DFT results

## trigonal W2C (P-31m, no. 162)
GGA-PBE results
average DOS within approximately ±0.2 eV of the Fermi level: 0.570 states/eV per atom

## monoclinic ordered GeSe0.25Te0.75 (C2/m, no. 12), at 8 GPa
r2SCAN meta-GGA results
calculated bandgap: 0.0 eV

## trigonal ordered In0.5Al0.5N (P3m1, no. 156), same cell size and shape as GaAlN2
GGA-PBE results
calculated minimum direct energy gap: 0.961 eV
experiment: In0.5Al0.5N (alloy, wurtzite, P63mc): optical gap = 2.56 eV (film, sputtered on sapphire, degenerate n-type 10^20-10^21 cm-3, Burstein-Moss shifted)

## rhombohedral Ru4Co3 (R-3m, no. 166)
GGA-PBEsol results
average DOS within approximately ±0.2 eV of the Fermi level: 1.388 states/eV per atom
electron spin polarization in an energy window around EF: -2.65 %
maximum site-projected spin moment: 0.918 Bohr magnetons

## tetragonal GeFe2O4 (I-42m, no. 121)
GGA-PBE results
remark: not the ground state
mass per unit volume: 4.416 g/cm^3
avg. NN distance rNN: 1.851 angstrom
length of lattice vector a: 5.292 angstrom
lattice constant c: 6.668 angstrom
mean distance between the iron site and the 4 closest atoms: 2.023 angstrom
experiment: GeFe2O4 (spinel, Fd-3m): density = 5.51 g/cm³ (X-ray density, natural brunogeierite)

## rock-salt GeS
GGA-PBEsol results
longitudinal sound velocity vl (polycrystalline): 5.618 km/s
vt (polycrystal): 3.438 km/s
Debye temperature derived from elastic moduli: 423.4 K

## In2Te5 (I4/m)
GGA-PBEsol results
average electron effective mass: 0.30 m_0

## tetragonal TeMoO6 (P4/mbm, no. 127)
CHGNet 0.3.0 (machine-learned potential) results
volume: 14 Å³ per atom

## MnCoS (P42/mmc)
BLYP results
remark: doubtful: it includes the strain energy of another functional's geometry
energy difference ΔE with respect to the F-43m ordered configuration: 96.03 meV per atom

## tetragonal SrPbTi2O6 (I-42m, no. 121), (001) in-plane biaxial strain of +4.5%, no out-of-plane cell relaxation
GGA-PBEsol results
energy relative to the unstrained structure: 54.61 meV per atom
direction-averaged in-plane stress σip (positive for tension): 15.05 GPa

## orthorhombic ZrSi2O6 (C222, no. 21), at 3 GPa
B3LYP results
calculated minimum direct energy gap: 7.267 eV

## CdFeOS (R3m), -1.5% uniaxial strain along [0001], other dimensions held
optB88-vdW results
⟨vF⟩: 1.838 10⁵ m/s
electron spin polarization in an energy window around EF: -55.08 %
maximum site-projected spin moment: 3.308 Bohr magnetons

## orthorhombic Sr2CaTi3O9 (Cmmm, no. 65), ε_[010] = -1%, uniaxial
MACE-MPA-0 (machine-learned potential) results
energy relative to the unstrained structure: 1.002 meV per atom
uniaxial stress (tension positive): -2.659 GPa

## tetragonal ordered Hf0.75Ti0.25O2 (P-4m2, no. 115)
MACE-MPA-0 (machine-learned potential) results
heat of formation: -3.5 eV atom⁻¹

## wurtzite AlAs (P63mc, no. 186)
r2SCAN meta-GGA results
volume: 23 Å³ per atom
experiment: AlAs (F-43m): volume = 22.67 Å³/atom (diffraction)

## monoclinic Cd3STe2 (Cm, no. 8), -2.4% (001) biaxial strain
r2SCAN meta-GGA results
hole conductivity effective mass (directional harmonic mean): 0.232 m_0
energy relative to the unstrained structure: 8.682 meV per atom
direction-averaged in-plane stress σip (positive for tension): -1.695 GPa